When ordered CsCl0.5Br0.5 (P4/mmm) ((001) in-plane biaxial strain of +1.2%) is calculated with DFT-PBEsol, the strain energy E_s is 0.874 meV/atom and the direction-averaged in-plane stress σ_ip (positive for tension) is 0.447 GPa.

When calcite-type gallium borate ((0001) biaxial strain, ε_∥ = +2.4%, ε_⊥ = 0) is calculated with DFT-PBEsol (remark: doubtful), the hole effective mass m_h* harmonically averaged over directions is 1.421 m_0.

When B1 beryllium telluride is calculated with RPBE, the electronic density of states near the Fermi level (within about 0.2 eV) is 0.309 states/eV per atom and the average band velocity magnitude at E_F is 6.920 10⁵ m/s.

When SiGe3N4O2 (P1) is calculated with DFT-PBE (remark: doubtful), the hole effective mass m_h* harmonically averaged over directions is 2.658 m_0.

When a two-dimensional crystal of CrTaSe4 is calculated with DFT-PBE, the WF is 5.0 eV.

We ran DFT-PBEsol on NaLiCo2O4 (Pmm2) (-2.4% uniaxial strain along [001]) and found that its volume per atom is 9 A^3/atom.

When Hf2MoN3 (P-3m1) is calculated with DFT-PBEsol, the electronic density of states near the Fermi level (within about 0.2 eV) is 0.458 states/eV per atom.

We ran WC on PbCo2ZrO6 (P4/mmm) and found that its electronic density of states near the Fermi level (within about 0.2 eV) is 0.428 states/eV per atom.

When ordered Hf0.5Ti0.5N (P4/mmm) is calculated with MACE-MPA-0 (machine-learned potential), the arithmetic mean of the Voigt and Reuss shear moduli is 137.3 GPa, the E_Hill is 351.7 GPa, the elastic tensor component C11 is 453.0 GPa, the elastic tensor component C12 is 208.3 GPa, the elastic tensor component C13 is 141.6 GPa and the elastic tensor component C33 is 518.0 GPa.

When Al4PN3 (P-43m) is calculated with PET-OMat-S (machine-learned potential), the wavenumber of the lowest-lying optical phonon at the Brillouin zone centre (negative if imaginary) is 231.3 cm^-1.

When Ca2TiRuO6 (I4/m) is calculated with DFT-PBEsol, the heat of formation is -2.6 eV atom⁻¹.

When tetragonal molybdenum disilicide is calculated with revPBE, the electronic density of states near the Fermi level (within about 0.2 eV) is 0.085 states/eV per atom.

When BaSrHf2O6 (Pmm2) (+3.6% uniaxial strain parallel to [001]) is calculated with PET-OMAD-S (machine-learned potential), the strain energy E_s is 11.62 meV/atom and the stress along the uniaxial loading direction (positive for tension) is 7.266 GPa.

When 2H-tungsten diselenide is calculated with DFT (LDA), the volume per atom is 20 A^3/atom. In the lab, it shows a volume of 20.15 Å³/atom (diffraction).

When GeSSe (P2/m) is calculated with r2SCAN+D3(BJ), the volume per atom is 21 A^3/atom.

We ran PET-MAD-S 1.6 (machine-learned potential) on InGaAlSb3 (Cm) and found that its wavenumber of the lowest-lying optical phonon at the Brillouin zone centre (negative if imaginary) is 48.01 cm^-1.

We ran PBE+D3(BJ) on barium chloride (BaCl2) (P-3m1) and found that its volume per atom is 35 A^3/atom. When BaCl2 (Fm-3m) is measured, the volume is 32.95 Å³/atom (diffraction).

When Co3NiGeSi3 (Pm) is calculated with DFT-r2SCAN, the volume per atom is 12 A^3/atom.

When ordered Al0.25Ga0.75P (P-43m) ((001) in-plane biaxial strain of +1.2%) is calculated with DFT-r2SCAN, the volume per atom is 21 A^3/atom.

We ran DFT-HSE06 on half-Heusler TiPtSn (F-43m) ((001) in-plane biaxial strain of -3%) and found that its calculated smallest valence-to-conduction band gap at the same k-point is 2.135 eV.

We ran HSE06@PBE on ordered W0.5Mo0.5O3 (P2_1) ((001) biaxial strain, ε_∥ = -3%, ε_⊥ = 0) and found that its calculated E_g is 3.0 eV.

When LiLa4MnO8 (Cmmm) is calculated with PBE+U, the magnetic moment is 0.0 μB per atom.

When Cu3In2GaSe6 (P-4m2) (-1% biaxial strain in the (001) plane) is calculated with PBE0, the calculated smallest valence-to-conduction band gap at the same k-point is 1.514 eV.

We ran PBE+U on harmunite (calcium ferrite) and found that its magnetic moment is 0.0 μB per atom.